Simulation summary

1. trigonal ordered AgCl₀.₂₅I₀.₇₅ (No. 156), under uniaxial strain of +2% in the [112̄0] direction: PBE+D3(BJ) lattice parameter a 4.378 Å, length of lattice vector c 13.95 Å, mass per unit volume 5.979 g/cm3, average nearest-neighbour interatomic distance 2.780 Å, d_min(Cl–first shell) 2.630 Å, longest Cl bond length in the first coordination shell 2.705 Å
2. orthorhombic Fe₂Ni₂N (No. 65): DFT (PBEsol) lattice parameter a 5.927 Å, b-axis lattice constant 6.171 Å, mass per unit volume 8.085 g/cm3, average nearest-neighbour interatomic distance 1.878 Å
3. monoclinic Y₂Al₂GeSi (No. 12), +1.5% biaxial strain parallel to (100): DFT (PBE) lattice parameter a 15.56 Å, b-axis lattice constant 4.096 Å, length of lattice vector c 10.55 Å, mass per unit volume 4.465 g/cm3, average nearest-neighbour interatomic distance 2.801 Å, d_min(Si–first shell) 2.694 Å
4. rhombohedral BiFeO3 (R3c), at 10 GPa: DFT (PBE) lattice parameter a 5.523 Å, length of lattice vector c 13.33 Å, mass per unit volume 8.848 g/cm3, average nearest-neighbour interatomic distance 2.013 Å, d_min(O–first shell) 1.931 Å, longest O bond length in the first coordination shell 2.396 Å; vs experiment: BiFeO3 (R3c) at ambient pressure: density = 8.39 g/cm³ (polycrystal, X-ray); BiFeO3 (rhombohedrally distorted perovskite, R3c) at ambient pressure: a = 3.965 Å (300 K)
5. WMoS₃Se, isolated sheet, uniaxial ΔL/L_0 = +1.6% along the in-plane direction orthogonal to a shortest lattice vector: DFT (r2SCAN) lattice parameter a 3.207 Å, b-axis lattice constant 5.657 Å, average nearest-neighbour interatomic distance 2.429 Å, vertical height h between the lowest and highest atoms 3.249 Å, d_min(Mo–first shell) 2.406 Å, longest Mo bond length in the first coordination shell 2.550 Å
6. orthorhombic ordered Zr₀.₅Ti₀.₅Si (No. 26), under uniaxial strain of +2% in the [100] direction: DFT-LDA lattice parameter a 3.752 Å, b-axis lattice constant 5.098 Å, length of lattice vector c 6.641 Å, mass per unit volume 5.105 g/cm3, average nearest-neighbour interatomic distance 2.530 Å, d_min(Zr–first shell) 2.615 Å
7. trigonal Na₂Mn₃SbO₈ (No. 159): PBE+U lattice parameter a 6.247 Å, length of lattice vector c 10.08 Å
8. monoclinic Y₂Cl₃ (No. 12), +2.4% biaxial strain parallel to (001): DFT (PBE) (remark: doubtful) lattice parameter a 16.08 Å, length of lattice vector c 10.31 Å; vs experiment: Y2Cl3 (C2/m): a = 15.144, b = 3.825, c = 10.077 Å (powder, Guinier X-ray diffraction, on the paper's own axes)
9. trigonal ordered Ge₀.₂₅Si₀.₇₅ (No. 156): DFT (r2SCAN) lattice parameter a 3.866 Å, length of lattice vector c 12.79 Å, mass per unit volume 3.149 g/cm3, average nearest-neighbour interatomic distance 2.371 Å
10. hexagonal Nd₃NiAlS₇ (No. 173): DFT (PBE) lattice parameter a 9.859 Å, length of lattice vector c 6.224 Å
11. AlB2-type YB₂, -2% biaxial strain parallel to (0001): DFT (PBE) lattice parameter a 3.230 Å, length of lattice vector c 3.893 Å, mass per unit volume 5.218 g/cm3, average nearest-neighbour interatomic distance 2.142 Å, d_min(B–first shell) 1.865 Å, longest B bond length in the first coordination shell 1.865 Å; vs experiment: unstrained YB2 (AlB2 type, P6/mmm): a = 3.304, c = 3.846 Å, density = 5.05 g/cm³ (calculated from lattice parameters)
12. orthorhombic Pd₅AgSn₂ (No. 25), 2.5 GPa: DFT (PBE) lattice parameter a 4.680 Å, b-axis lattice constant 5.861 Å, length of lattice vector c 4.819 Å, mass per unit volume 11.02 g/cm3, average nearest-neighbour interatomic distance 2.795 Å, average nearest-neighbor distance at the 12-coordinate Ag site 2.874 Å
13. orthorhombic InSb (No. 59): DFT (PBE) lattice parameter a 5.631 Å, b-axis lattice constant 6.133 Å, length of lattice vector c 3.265 Å, mass per unit volume 6.967 g/cm3, average nearest-neighbour interatomic distance 3.067 Å; vs experiment: InSb (cubic, F-43m): density = 5.789 g/cm³ (single crystal, 298 K)
14. monoclinic ordered Mg₀.₁₂₅Zn₀.₈₇₅O (No. 6), under uniaxial strain of -1.5% in the [001] direction: DFT (PBE) lattice parameter a 5.298 Å, b-axis lattice constant 3.307 Å, length of lattice vector c 11.19 Å, mass per unit volume 5.168 g/cm3, average nearest-neighbour interatomic distance 1.992 Å, d_min(O–first shell) 1.979 Å
15. tetragonal ordered Mg₀.₅Zn₀.₅Cu₃ (No. 123): DFT (r2SCAN) lattice parameter a 3.686 Å, length of lattice vector c 7.332 Å, mass per unit volume 7.852 g/cm3, average nearest-neighbour interatomic distance 2.570 Å, d_min(Cu–first shell) 2.557 Å, longest Cu bond length in the first coordination shell 2.642 Å
16. orthorhombic Pb₂HfTiO₆ (No. 25): DFT (PBE) lattice parameter a 4.054 Å, b-axis lattice constant 8.012 Å, length of lattice vector c 4.287 Å, mass per unit volume 8.786 g/cm3, average nearest-neighbour interatomic distance 2.054 Å, d_min(Ti–first shell) 1.765 Å
17. WS2 (P63/mmc), +3.6% biaxial strain in the (0001) plane: PBE+D3(BJ) lattice parameter a 3.267 Å, length of lattice vector c 12.00 Å, mass per unit volume 7.426 g/cm3, average nearest-neighbour interatomic distance 2.433 Å, d_min(S–first shell) 2.433 Å, longest S bond length in the first coordination shell 2.433 Å; vs experiment: unstrained WS2 (2H, P63/mmc): a = 3.154 Å; unstrained WS2 (hexagonal, P63/mmc): density = 7.5 g/cm³ (298 K)
18. CuCoCrF6 (P42nm): PBE+U lattice parameter a 4.816 Å, length of lattice vector c 9.616 Å
19. orthorhombic PtNiSi₂ (No. 26), under uniaxial strain of -4.5% in the [001] direction: DFT (PBE) lattice parameter a 3.547 Å, b-axis lattice constant 5.919 Å, length of lattice vector c 5.164 Å, mass per unit volume 9.493 g/cm3, average nearest-neighbour interatomic distance 2.334 Å, d_min(Ni–first shell) 2.317 Å
20. LiFeP (P4/nmm): DFT (PBEsol) lattice parameter a 3.660 Å, mass per unit volume 3.962 g/cm3, average nearest-neighbour interatomic distance 2.338 Å, d_min(Fe–first shell) 2.200 Å, longest Fe bond length in the first coordination shell 2.200 Å; vs experiment: a = 3.698 Å (tetragonal 111-type, 300 K, powder XRD)
21. zincblende AlAs (No. 216), -1% biaxial strain parallel to (111): DFT (PBE) lattice parameter a 5.701 Å, mass per unit volume 3.654 g/cm3, average nearest-neighbour interatomic distance 2.465 Å, d_min(Al–first shell) 2.465 Å, longest Al bond length in the first coordination shell 2.479 Å, lattice strain Δd/d_0 of the (111) planes 0.502 %; vs experiment: unstrained AlAs (F-43m): density = 3.73 g/cm³ (300 K); unstrained AlAs (cubic, F-43m): a = 5.66 Å (single crystal, 300 K)
22. B2NP (Cmm2): PBE+D3(BJ) lattice parameter a 2.824 Å, b-axis lattice constant 7.081 Å, length of lattice vector c 5.030 Å, mass per unit volume 2.199 g/cm3, average nearest-neighbour interatomic distance 1.559 Å
23. orthorhombic Sm₃Mn₄Si₄ (No. 71): DFT (PBE) lattice parameter a 4.167 Å, b-axis lattice constant 6.813 Å, length of lattice vector c 13.80 Å
24. monoclinic TaWC₂ (No. 12), -2.25% biaxial strain parallel to (001): DFT (PBEsol) lattice parameter a 10.07 Å, b-axis lattice constant 3.034 Å, length of lattice vector c 5.519 Å, mass per unit volume 15.57 g/cm3, average nearest-neighbour interatomic distance 2.132 Å, d_min(W–first shell) 2.117 Å
25. triclinic Sr₂Fe₂Ni₅F₁₈ (No. 2): PBE+U lattice parameter a 6.909 Å, b-axis lattice constant 7.299 Å, length of lattice vector c 7.523 Å
26. tetragonal YFe₂Si₂ (No. 139), +2% biaxial strain parallel to (001): DFT (PBEsol) lattice parameter a 3.997 Å, length of lattice vector c 9.314 Å, mass per unit volume 5.730 g/cm3, average nearest-neighbour interatomic distance 2.425 Å, d_min(Fe–first shell) 2.265 Å, longest Fe bond length in the first coordination shell 2.265 Å; vs experiment: unstrained YFe2Si2 (I4/mmm): a = 3.91, c = 9.92 Å (powder)
27. tetragonal NbH (No. 139), -0.75% biaxial strain parallel to (001): DFT (r2SCAN) lattice parameter a 3.184 Å, length of lattice vector c 3.942 Å, mass per unit volume 7.808 g/cm3, average nearest-neighbour interatomic distance 1.971 Å, d_min(H–first shell) 1.971 Å, longest H bond length in the first coordination shell 1.971 Å; vs experiment: unstrained NbH (phase not stated): density = 7.6 g/cm³
28. cubic Mn₂Os₂O₇ (No. 227): PBE+U lattice parameter a 10.10 Å
29. trigonal InGaAsSb (No. 156): DFT (PBEsol) lattice parameter a 4.301 Å, length of lattice vector c 7.091 Å, mass per unit volume 5.574 g/cm3, average nearest-neighbour interatomic distance 2.553 Å
30. orthorhombic LaMnSi₂ (No. 63), +3.6% biaxial strain parallel to (100): DFT (PBE) lattice parameter a 4.039 Å, b-axis lattice constant 18.37 Å, length of lattice vector c 4.171 Å, mass per unit volume 5.367 g/cm3, average nearest-neighbour interatomic distance 2.602 Å, d_min(Mn–first shell) 2.401 Å; vs experiment: LaMnSi2 (Cmcm): a = 4.191, b = 17.68, c = 4.073 Å (293 K, diffraction, on the paper's own axes)
31. trigonal TaNbCN (No. 156), under uniaxial strain of -1.5% in the [0001] direction: DFT (PBEsol) lattice parameter a 3.257 Å, length of lattice vector c 5.788 Å, mass per unit volume 9.367 g/cm3, average nearest-neighbour interatomic distance 2.021 Å, d_min(C–first shell) 2.017 Å, longest C bond length in the first coordination shell 2.077 Å
32. trigonal HfW₂Mo₃N₆ (No. 164), +0.75% biaxial strain parallel to (112̄0): DFT (PBEsol) lattice parameter a 2.872 Å, length of lattice vector c 17.28 Å, mass per unit volume 12.43 g/cm3, average nearest-neighbour interatomic distance 2.176 Å, d_min(N–first shell) 2.162 Å, longest N bond length in the first coordination shell 2.256 Å